Simulation summary

[r2SCAN] PtFeMnTi (space group F-43m) (remark: doubtful): DOS within ~0.2 eV of E_F = 0.438 states/eV per atom, Fermi velocity averaged over the Fermi surface = 3.096 10⁵ m/s, spin polarization P close to the Fermi level = 18.84 %, G_VRH = 58.33 GPa, Young's modulus E in the Hill approximation = 155.7 GPa, C11 = 201.2 GPa
[PBEsol] AuNi2 (space group P-3m1): C12 = 170.6 GPa, C13 = 132.8 GPa, C33 = 299.8 GPa, C44 = 64.87 GPa, max. atomic spin moment m_s = 0.617 μ_B, VRH Poisson's ratio = 0.357
[PET-OMat-S (machine-learned potential)] CsI3 (space group R-3m): enthalpy of formation = -1.0 eV atom⁻¹ [measured: CsI3 (Pnma): formation enthalpy -0.9377 eV/atom (298.15 K, National Bureau of Standards evaluation of measurements)]
[PBEsol] Co2Ta2GeSi (space group Pmc21): DOS within ~0.4 eV of E_F = 0.492 states/eV per atom
[PET-OMat-S (machine-learned potential)] FeLiSe2 (space group R-3m): average volume per atom = 17 Å^3/atom
[r2SCAN] Ba3HfMn2O9 (space group P-3m1): magnetization M = 0.0 μB/atom
[r2SCAN+rVV10] Au6Cu2Zn (space group Fmmm): average volume per atom = 16 Å^3/atom
[v2-sregTM] C15 Co2Hf (space group Fd-3m): calculated E_gap = 0.0 eV
[PBEsol] RuSe4 (space group C2/m): enthalpy of formation = -0.2 eV atom⁻¹
[r2SCAN] zircon-type VLaO4, ε_[100] = -2%, uniaxial: calculated E_gap = 3.3 eV [measured: unstrained VLaO4 (monoclinic monazite, P21/c): band gap 3.5 eV (powder)]
[LDA] AuCl3 (space group P21/c), under 2 GPa: electron effective mass = 1.67 m_0
[BEEF-vdW] CuAu2Y3Mg3 (space group P-62m), (11-20) in-plane biaxial strain of +2.4%: DOS within ~0.2 eV of E_F = 0.798 states/eV per atom
[PET-OMat-S (machine-learned potential)] Bi2SnSe2Te2 (space group I-4m2): average volume per atom = 32 Å^3/atom
[AM05] Nb7Ge (space group I4/mmm): DOS within ~0.2 eV of E_F = 1.093 states/eV per atom
[r2SCAN] ordered GaP0.875As0.125 (space group Fmm2): calculated E_gap = 1.8 eV
[r2SCAN] LaTi2FeO6 (space group R3): calculated E_gap = 0.0 eV
[HSE06] PuSi2 (space group P6/mmm) (remark: not the ground state): calculated E_gap = 0.0 eV
[r2SCAN+rVV10] MoCrCN (space group P3m1), (0001) in-plane biaxial strain of -1%: DOS within ~0.2 eV of E_F = 0.490 states/eV per atom, Fermi velocity averaged over the Fermi surface = 4.186 10⁵ m/s, strain energy = 4.381 meV/atom, average in-plane stress (σ_xx + σ_yy)/2 (tensile > 0) = -7.457 GPa
[r2SCAN+rVV10+SOC] ScOBr (space group Pmmn) (remark: doubtful): orientationally averaged effective hole mass (harmonic average) = 1.608 m_0
[PBEsol] Bi4Cd5Sr (space group P-3m1), ε_[11-20] = +1%, uniaxial: DOS within ~0.2 eV of E_F = 0.273 states/eV per atom, strain energy = 0.165 meV/atom, σ_uniaxial (tensile > 0) = 0.214 GPa
[rigid-ion Morse (force field)] kyanite (Al2SiO5) (space group P-1), ε_[100] = -0.8%, uniaxial: strain energy = 0.569 meV/atom, σ_uniaxial (tensile > 0) = -2.530 GPa
[PBEsol] Ir4La2Mg3Ca (space group C222): average volume per atom = 21 Å^3/atom
[HSE06+D3(BJ)] VMoNb2S8 (space group Pmm2) (remark: doubtful: it includes the strain energy of another functional's geometry): enthalpy of formation = -1.2 eV atom⁻¹
[PBEsol] GaScYN3 (space group Imm2): electron effective mass = 0.34 m_0
[HSE06] CuPt4U (space group F-43m) (remark: doubtful: the cells may be in different spin or electronic states, so their differences needn't come from the stated change): DOS within ~0.2 eV of E_F = 0.529 states/eV per atom
[PBEsol] CoBa4 (space group Pm-3m) (remark: without LO-TO splitting): top zone-centre optical mode = 94 cm-1
[r2SCAN] RhKCs2F6 (space group Fm-3m): enthalpy of formation = -2.7 eV atom⁻¹
[r2SCAN] BaCaCu4O6 (space group P21/m): ⟨d⟩ from the Ba site to its 6 NNs = 2.672 Å
[LDA] PtCe (space group Cmcm): calculated E_gap = 0.0 eV [measured: band gap 0 eV (CrB type, a metal, no gap)]
[r2SCAN-L] WCrB8 (space group Pmn21), under 8 GPa: DOS within ~0.4 eV of E_F = 0.117 states/eV per atom
[rVV10] MoCr2Te6 (space group C2/m) (remark: doubtful): enthalpy of formation = -0.1 eV atom⁻¹
[SevenNet-l3i5 (machine-learned potential)] Zn2Pu (space group P6/mmm) (remark: doubtful: it relaxed to a cell whose proportions differ from the given one's by over 8%): enthalpy of formation = -0.3 eV atom⁻¹